Cu2CsCl3 in Cmcm, orthorhombic
functional: DFT (PBEsol)
calculated band gap: 1.95 eV
experiment: Cu2CsCl3 (Cmcm): optical gap = 4.33 eV (film, 90 K, optical absorption)

gallium monoarsenide, -3% uniaxial strain along [001]
functional: DFT (PBE)
remark: doubtful: the gap is so narrow that the bands may be crossed or inverted
calculated band gap: 0.07 eV
experiment: unstrained GaAs (F-43m): band gap = 1.43 eV (bulk)

GeSi2 in Cm, monoclinic, -2% uniaxial strain along [010]
functional: r²SCAN+rVV10
calculated band gap: 0.38 eV

Na2ClBr in R-3m, -1% biaxial strain in the (10-10) plane
functional: PBE0@PBE
calculated band gap: 6.12 eV

TiMoSe4 in P-6m2, hexagonal
functional: PBE+SOC
calculated band gap: 0.00 eV

Al2GaB3N6 in Cm, monoclinic, -3% uniaxial strain along [100]
functional: HSE06@PBE
calculated band gap: 5.46 eV

plumbous oxide in Pmn21, orthorhombic
functional: HSE06@PBE
calculated band gap: 2.62 eV
experiment: PbO (phase not stated): band gap = 2.8 eV

ordered Ca0.5Sr0.5TiO3 in Pmm2, orthorhombic
functional: r²SCANh
calculated band gap: 3.31 eV

Ga4PAs2Sb in Pmm2
functional: r2SCAN meta-GGA
calculated band gap: 0.34 eV

tungstia in P1, triclinic, -2.25% biaxial strain in the (001) plane
functional: BLYP
calculated band gap: 2.60 eV
experiment: unstrained WO3 (P21/c): band gap = 2.8 eV (approximate)

layered perovskite Sr2MoO4 in I4/mmm
functional: HSE06 hybrid DFT
calculated band gap: 0.00 eV
experiment: band gap = 0 eV (a metal, no gap)

trihafnium tetranitride in Fd-3m, cubic
functional: HSE06@PBE
calculated band gap: 1.97 eV
experiment: Hf3N4 (cubic Th3P4 type, I-43d): band gap = 1.8 eV (nearly direct; spectroscopy combined with theory, soft X-ray spectroscopy)